| crystal | symmetry | case | theory | remark | volume [Å³ per atom] | measured |
|---|---|---|---|---|---|---|
| In3GaBi4 | Pmm2, #25 | +1.2% equibiaxial strain in (100) | PBEsol | - | 28.5 | - |
| Hf2Pt2S7Se | Cm, #8 | - | PBE | - | 22.0 | - |
| Zn4S2SeTe | P3m1 | - | PET-OMat-S (machine-learned potential) | - | 23.3 | - |
| Al2TeSe | P3m1, #156 | - | r2SCAN+D3(BJ) | - | 28.0 | - |
| cadmium monosulfide | P63mc, #186 | - | Stillinger-Weber (force field) | - | 24.8 | CdS (F-43m): volume 24.81 Å³/atom (diffraction) |
| Sn4S2SeTe | Pm, #6 | -1% equibiaxial strain in (001) | LDA | - | 25.5 | - |
| cubic rubidium niobate | - | - | PBEsol | - | 13.1 | RbNbO3 (P-1): volume 17.24 Å³/atom (diffraction) |
| Sn4CuAu3 | P-3m1, #164 | +2% equibiaxial strain in (0001) | PBE | - | 23.3 | - |
| perovskite KCoF3 | Pm-3m | - | LDA | - | 12.4 | volume 13.49 Å³/atom (diffraction) |
| Cs2Ni3P2I2 | Fmm2, #42 | pressurized to 1 GPa | LDA | - | 24.9 | - |
| SrBiSbO6 | P312 | at 15 GPa | PET-OMat-S (machine-learned potential) | - | 13.7 | - |
| NdVO3 | Pm-3m, #221 | pressurized to 4.5 GPa | MACE-MPA-0 (machine-learned potential) | - | 11.9 | NdVO3 (Pm-3m) at ambient pressure: volume 11.77 Å³/atom (diffraction) |
| ScGaN2 | P3m1 | - | PET-MAD-S 1.6 (machine-learned potential) | - | 12.9 | - |
| zinc-blende indium monophosphide | - | - | rVV10 | - | 26.5 | volume 25.27 Å³/atom (diffraction) |
| spinel zinc indate | Fd-3m, #227 | - | PBE+D3 | doubtful | 13.0 | - |
| SnSiO4 | Cmmm | +0.5% biaxial strain in the (010) plane | PBEsol | - | 10.0 | - |
| MgCa2TeO6 | Fm-3m, #225 | - | PBE | - | 12.2 | - |
| Ga2Al2PAs3 | Cm, #8 | -2% uniaxial deformation along [100] | PBE+D4 | - | 21.9 | - |
| rhombohedral KO3I | R3m, #160 | - | PBEsol | - | 17.0 | KO3I (P1): volume 17.78 Å³/atom (diffraction) |
| Mo2SeTe3 | P-6m2, #187 | -1% equibiaxial strain in (0001) | rev-vdW-DF2 | - | 23.7 | - |
| CsCl-type MgSc | - | -0.8% uniaxial deformation along [110] | PBEsol | - | 22.5 | - |
| Nb6AsP5 | C2, #5 | +3% uniaxial deformation along [100] | PBE | - | 16.5 | - |
| IrRh2Sn | I4/mmm, #139 | - | r2SCAN | - | 15.3 | - |
| PbTiO3 | Amm2 | - | LDA | - | 12.0 | PbTiO3 (P4mm): volume 12.63 Å³/atom (diffraction) |